Simulation summary

orthorhombic Ni₆InPdSn₃Sb (space group Pmm2, orthorhombic) | r²SCAN | volume: 16.5 Å3/atom
orthorhombic ordered GeS₀.₅Se₀.₅ (space group Pmc2₁, orthorhombic) | LDA | volume: 20.1 Å3/atom
tetragonal ordered ZnTe₀.₅Se₀.₅ (space group P4mm, tetragonal) | r²SCAN+rVV10+SOC | volume: 24.8 Å3/atom
V2MnGeN (space group I4/mcm) | GGA-PBEsol | volume: 11.5 Å3/atom
tetragonal La₂PdPtGa₄Al₈ (space group I4/mmm, tetragonal) | r²SCAN | volume: 18.9 Å3/atom
orthorhombic Cs₂LiAgBrCl₃ (space group Pmm2, orthorhombic) | HSE | volume: 32.3 Å3/atom
tetragonal LaNi₂SnP (space group P4/nmm, tetragonal) | SevenNet-0 (machine-learned potential) | volume: 18.3 Å3/atom
tetragonal CrIr₄Rh₂Pd (space group P4̄m2, tetragonal) | GGA-PBEsol | volume: 13.6 Å3/atom
Ir3Se2Te4 (space group C2/m) | GGA-PBEsol | volume: 22.0 Å3/atom
rock-salt SrS (space group Fm3̄m, cubic) | rev-vdW-DF2 | volume: 27.4 Å3/atom; vs expt.: volume 27.27 Å³/atom (diffraction)
rhombohedral BaSrPdAl (space group R3m, rhombohedral) | PET-OMat-S (machine-learned potential) | volume: 37.2 Å3/atom
rhombohedral KZrTe₂ (space group R3m, rhombohedral) | MACE-MPA-0 (machine-learned potential) | volume: 32.2 Å3/atom